How well do first-principles methods describe C4H4Br2O2 (Pbca)?

### Volume
| source | value | notes |
|---|---|---|
| measured | 13.82 Å³/atom | 298 K, diffraction |
| r2SCAN+rVV10 | 12.77 Å³/atom | calculated |